According to DFT-PBE, CoPdCu (space group P3m1) has a ħω_p,c of 5.577 eV, an orientationally averaged ρλ figure of merit of 7.420 10⁻¹⁶ Ω m², a resistivity–mean free path product in the basal plane of 6.774 10⁻¹⁶ Ω m² and a ρλ product along [001] of 9.168 10⁻¹⁶ Ω m².
According to SCAN, skutterudite iridium triantimonide has a V/N of 24.8 Å3/atom. Measurements on IrSb3 (Im-3) find a volume of 24.73 Å³/atom (diffraction).
At the RPBE level, GaScO3 (space group I4/mcm) shows a calculated energy band gap of 0.00 eV.
According to DFT (LDA), Ag3Cu3Al2 (space group Pmm2) has a near-Fermi-level density of states (DOS, window half-width ≈ 0.2 eV) of 0.315 states/eV per atom.
According to DFT-PBEsol, full-Heusler TiFe2Sn (ε_biax = -0.5% in the (001) plane) has a V/N of 13.1 Å3/atom. In the lab, unstrained TiFe2Sn (Fm-3m) shows a volume of 14.01 Å³/atom (diffraction).
According to DFT (LDA), PbGeH8 (space group Amm2) (on the lattice of PbSnH8) has a near-Fermi-level density of states (DOS, window half-width ≈ 0.2 eV) of 0.192 states/eV per atom.
At the DFT-PBEsol level, HfFeGe (space group P-62m) (-3% equibiaxial strain in (10-10), other strain components zero) (remark: doubtful) shows an E_strain of 38.92 meV/atom.
At the DFT-PBE level, PtNi2TeO6 (space group R3) ([11-20] axis strained uniaxially by -2.4%) shows an a of 5.350 angstrom, a lattice parameter c of 14.16 angstrom, a mass density of 7.739 g/cm3, a mean nearest-neighbour distance of 2.058 angstrom, a shortest Ni–neighbor distance in the first coordination shell of 2.037 angstrom and a largest Ni–ligand distance in the first coordination shell of 2.154 angstrom.
According to PBE+rVV10L, BaHgPbSe3 (space group P-6) has a V/N of 40.1 Å3/atom.
At the DFT-PBE level, HfZrO4 (HZO) (space group Pc) (ε_biax = +1.5% in the (100) plane) shows a calculated energy band gap of 3.99 eV.
At the B3LYP level, hexagonal tungsten disilicide (space group P6222) (ε_biax = +0.75% in the (10-10) plane) shows a calculated energy band gap of 0.91 eV. Experiment gives WSi2 (hexagonal, P6222) a band gap of 0.4 eV (film, thermal gap from intrinsic region above 800 K, metastable phase, sheet resistivity vs temperature).
At the PET-MAD-S 1.6 (machine-learned potential) level, SnSi7C8 (space group R3m) shows a lowest ω_opt(Γ) (< 0 if imaginary) of 77.87 1/cm.
At the DFT-PBEsol level, cubic barium titanate shows a calculated lowest direct bandgap of 1.816 eV. Experiment gives BaTiO3 (Pm-3m) a band gap of 3.41 eV (thermal gap from high-temperature equilibrium conductivity (above 600 C), conductivity minimum vs PO2).
At the GFN1-xTB (tight binding) level, NbWMo2S8 (space group Pmm2) shows a bulk modulus of 55 GPa.
According to DFT-r2SCAN, Pt3PdGe2Si2 (space group Pm) ([100] axis strained uniaxially by -1.6%) has a V/N of 15.6 Å3/atom.
At the DFT-PBEsol level, LiBiSe3 (space group R-3c) (remark: without LO-TO splitting) shows a top zone-centre optical mode of 392 1/cm.